With r2SCAN, we obtain for SiS$_{2}$ (silicon disulfide) [Pna2$_{1}$, #33] a volume of 22.1 A^3/atom. Measurements on SiS2 (I-42d) find a volume of 21.34 Å³/atom (diffraction).

Calculations on VS (vanadium monosulfide) [P6$_{3}$/mmc, #194] (temperature: 300) with Boltzmann equation in r²SCAN+rVV10 (remark: without scattering by spins) yield an average κ$_{lat}$ (r2SCAN+vdW, 300 K) of 25.4 W/m·K, a lowest directional κ$_{L}$ at 300 K (r2SCAN, phonon BTE) of 23.14 W/m·K and a r2SCAN Boltzmann-transport lattice thermal conductivity anisotropy (highest/lowest direction) at 300 K of 1.29.

Calculations on CsRbHfMoN$_{4}$ [P2$_{1}$3, #198] with r2SCAN yield a compression modulus of 63 GPa.

With PBEsol, we obtain for HfPd$_{2}$Ag$_{3}$ [P4/mmm, #123] a total magnetic moment per atom of 0.00 μB per atom.

Calculations on the (01$\bar{1}$3) ZnHfN$_{2}$ surface [P3m1, #156] with r2SCAN (remark: may be polar) yield a surface energy σ of 1.79 J m⁻².

Calculations on CuMoO2 [R-3m] with r2SCAN yield a calculated density of 7.41 g/cm^3, a signed distance to the hull of all other phases (positive above) of 270 meV per atom, a cohesive energy (E$_{coh}$) of 5.11 eV/atom and a DOS(E$_{F}$) of 0.25 per eV per atom.

Calculations on monoclinic molybdenum dioxide with r²SCAN, from the optical spectrum yield an intraband plasma frequency of 2.44 eV.

With r2SCAN, we obtain for TlBiTe$_{2}$ (thallium bismuth telluride) [R3m, #160] a calculated density of 7.66 g/cm^3, a signed distance to the hull of all other phases (positive above) of 17 meV per atom and a cohesive energy (E$_{coh}$) of 2.57 eV/atom. When TlBiTe2 (rhombohedral, R-3m) is measured, the density is 8.06 g/cm³ (experimental density).

With r2SCAN, we obtain for TbTa$_{4}$Fe$_{10}$Al$_{5}$ [I4/mmm, #139] a ΔH$_{f}$ of -0.16 eV/atom.

Calculations on MgGaAlO$_{4}$ [P4$_{1}$22, #91] with r2SCAN yield a total magnetic moment per atom of 0.00 μB per atom.

With r2SCAN, we obtain for the (111) surface of BeAs2 [C2/c] a surface energy σ of 0.75 J m⁻².

Calculations on LiFe$_{3}$Te$_{4}$ [P$\bar{4}$3m, #215] with r2SCAN yield a calculated density of 4.97 g/cm^3, a signed distance to the hull of all other phases (positive above) of 126 meV per atom and a cohesive energy (E$_{coh}$) of 3.28 eV/atom.

Calculations on Pd$_{3}$SnO$_{8}$ [P2, #3] with r2SCAN yield a shear modulus of 91 GPa and a Young modulus of 239 GPa.

With PBEsol, we obtain for V$_{5}$Si$_{2}$P$_{2}$ [Cmce, #64] a calculated VBM–CBM gap of 0.00 eV.

With a fit to the RPA's screening (on r²SCAN's bands), we obtain for Sc2O2Se [P-3m1] an inverse screening length of 1.40 Å⁻¹.

With r²SCAN+rVV10, we obtain for rhombohedral PrTbTe2 [R-3m, no. 166] a compression modulus of 67 GPa.

Calculations on RbPrZnS$_{3}$ [Cmcm, #63] with HSE06 yield a highest zone-centre vibrational wavenumber from HSE06, excluding the LO shift of 316 cm^-1, a HSE06 I$_{IR}$ of the most intense line of 748 km/mol per formula unit, a volume-normalised total infrared band strength at the HSE06 level of 11.43 km/mol per Å³, a HSE06 intensity of the strongest IR band as a share of the total IR intensity of 39 % and a position of the strongest IR peak (HSE06) of 166 cm^-1.

Calculations on Zn$_{2}$GeSiAs$_{4}$ [I$\bar{4}$2m, #121] with r²SCAN+rVV10 yield a calculated density of 5.07 g/cm^3, a signed distance to the hull of all other phases (positive above) of 34 meV per atom and a cohesive energy (E$_{coh}$) of 3.27 eV/atom.

With r²SCAN+rVV10, from the Fermi surface, we obtain for SrHf$_{3}$S$_{6}$ [C2/m, #12] a mean intraband plasma frequency of 3.58 eV.

Calculations on Ag$_{6}$PbSnGe$_{6}$Si$_{2}$P$_{12}$ [Cm, #8] with HSE06 yield a calculated VBM–CBM gap of 0.70 eV.

Calculations on CuWO$_{4}$ (copper tungstate) [P$\bar{1}$, #2] with r²SCAN+U yield a ΔH$_{f}$ of -1.69 eV/atom.

With r²SCAN+rVV10, we obtain for YOI (yttrium oxyiodide) [P4/nmm, #129] a shear modulus of 26 GPa and a Young modulus of 62 GPa.

Calculations on Ba$_{2}$Ge [Fm$\bar{3}$m, #225] with r2SCAN yield a calculated density of 4.47 g/cm^3, a signed distance to the hull of all other phases (positive above) of 37 meV per atom and a cohesive energy (E$_{coh}$) of 3.25 eV/atom.

Calculations on BPO$_{4}$ (boron phosphate) [I$\bar{4}$, #82] (temperature: 300) with Boltzmann equation in PET-MAD, on a structure that the potential relaxed and DFT didn't yield an orientationally averaged κ$_{ph}$ at T = 300 K from the BTE with MLIP force constants of 44.59 W/m·K, a largest eigenvalue of the κ$_{l}$ tensor at 300 K (MLIP + BTE) of 47.10 W/m·K, a κ$_{L}$ along the lowest-κ direction at 300 K (MLIP, BTE) of 39.59 W/m·K, a ratio of largest to smallest principal lattice thermal conductivity at 300 K from the phonon Boltzmann equation with a machine-learnt potential of 1.19, an average lattice thermal conductivity without isotope scattering at 300 K from the Boltzmann transport equation with a machine-learned interatomic potential of 44.79 W/m·K and an average fractional linewidth Γ/ω at T = 300 K from the phonon BTE with an ML potential of 0.73 %.

With r²SCAN0, we obtain for Y2W3O12 [P42/ncm] a calculated VBM–CBM gap of 6.97 eV.

With r2SCAN, we obtain for LiSrS [P4/nmm, #129] a calculated density of 2.52 g/cm^3, a signed distance to the hull of all other phases (positive above) of 91 meV per atom, a cohesive energy (E$_{coh}$) of 3.66 eV/atom and a DOS(E$_{F}$) of 0.26 per eV per atom.

Calculations on NiAs-type scandium monotelluride [P6$_{3}$/mmc, #194] (spin-orbit: if heavy) with derived from Eliashberg theory (on r²SCAN's linear response, with PBEsol's spin-orbit correction) yield a superconducting thermodynamic critical field B$_{c}$ at T = 0 K of 0 mT.

With r²SCAN, from the optical spectrum, we obtain for CaAl$_{3}$ [P6$_{3}$/mmc, #194] an intraband plasma frequency of 4.19 eV.

Calculations on ZnTiN$_{2}$ (zinc titanium nitride) [P$\bar{4}$m2, #115] with G0W0 with spin-orbit coupling yield a calculated VBM–CBM gap of 2.65 eV.

Calculations on Co3Ni3CuSi14 [R3] with r2SCAN yield a calculated density of 5.00 g/cm^3, a signed distance to the hull of all other phases (positive above) of 34 meV per atom, a cohesive energy (E$_{coh}$) of 4.97 eV/atom and a DOS(E$_{F}$) of 0.12 per eV per atom.

With HSE06 with spin-orbit coupling, we obtain for HgAlSbTe [Pmm2, #25] a HSE06 single-axis weight of the spin polarisation at the bottom of the conduction band of 89 %, a HSE06 spin-splitting energy ΔE at the CBM of 8 meV, an energy gap E$_{g}$ from the HSE06 hybrid functional with spin–orbit interaction of 0.38 eV, a HSE06 share of the spin texture along one axis near the VBM of 91 %, a HSE06 spin splitting at the valence band maximum of 12 meV and a linear-in-k spin-splitting parameter of the valence band edge from HSE06 of 1.25 eV Å.

Calculations on the (010) surface of TaMo [Cmmm] with r2SCAN yield an electron work function of 4.67 eV.